Simulation summary

compound  symmetry  case  method  remark  formation enthalpy [eV per atom]  expt.
B4As3P  P-43m  -  DFT-r2SCAN  -  -0.2  -
Fe5CoPdPt3  Pmm2  -  DFT-r2SCAN  -  -0.2  -
Ni3GeSi  P-6m2  -  DFT-HSE06  doubtful: it includes the strain energy of another functional's geometry  -0.4  -
BaMo2O6  C2/m  -  DFT-r2SCAN  -  -2.5  -
GaAl2B2P2N3  Cm  -  PET-MAD-S 1.6 (machine-learned potential)  -  -0.5  -
CaLaZn  I4mm  -  SG4  doubtful: it includes the strain energy of another functional's geometry  -0.1  -
AgCu5  Amm2  -  r2SCAN+D3(BJ)  doubtful: it includes the strain energy of another functional's geometry  0.1  -
Pb3CdSeTe3  Amm2  -  DFT-r2SCAN  -  -0.5  -
Ti2TaNbC4  P4mm  -  DFT-PBEsol  -  -0.8  -
Sr2MnPt3Si4  P-4m2  -  PET-OMat-S (machine-learned potential)  -  -0.8  -
TiVInC  P63mc  -  DFT-HSE06  doubtful: it includes the strain energy of another functional's geometry  -0.6  -
Ti4V3C3N4  R3m  -  DFT-r2SCAN  -  -1.3  -
Zn8S5Te3  Cm  -  DFT-PBEsol  -  -0.6  -
TaCo2  Fd-3m  -  DFT-PBEsol  -  -0.3  -
Mn2Fe5Ni7  P4/mmm  -  DFT-PBEsol  -  0.0  -
MnPtCuAl  F-43m  -  vdW-DF-cx  doubtful: it includes the strain energy of another functional's geometry  -0.4  -
HfZrTiTe6  Cm  ultrathin sheet, layer number N = 1  rev-vdW-DF2  -  -0.7  -
CoAgAl2  Cmme  -  r2SCAN+rVV10  -  -0.2  -
MnAl6Si2  P-62m  -  DFT-r2SCAN  -  0.0  -
Pt5PdCo4Ni2  Imm2  -  r2SCAN+rVV10  doubtful: it includes the strain energy of another functional's geometry  -0.1  -
RuRh3  P63/mmc  -  DFT-PBEsol  -  0.0  -
UTcC2  Pnma  -  DFT-r2SCAN  -  -0.3  -
Pt2Cu3Al2  R3m  -  DFT-PBEsol  -  -0.2  -
SnPbHgO2Cl2  Cm  -  revTPSS  doubtful: it includes the strain energy of another functional's geometry  -1.0  -
Ba2Hf3O8  C2/m  -  DFT-PBEsol  -  -3.5  -
In3P2As  Pm  -  DFT-PBEsol  -  -0.2  -
D019 Ni3In  -  -  SevenNet-l3i5 (machine-learned potential)  -  -0.1  formation enthalpy -46.93 kJ/mol (298.15 K, experimental value quoted from Schmid)
NbPdTe2  P21/c  -  rVV10  -  -0.4  -
RuNi3Pt2  Amm2  -  DFT-r2SCAN  -  0.0  -
TaNbVN3  P3m1  -  DFT-r2SCAN  -  -1.3  -
ZrGeO4  P4/nbm  -  DFT (LDA)  doubtful: it includes the strain energy of another functional's geometry  -2.9  -
CoNi4Al3  Cmmm  -  SOGGA11  doubtful: it includes the strain energy of another functional's geometry  -0.4  -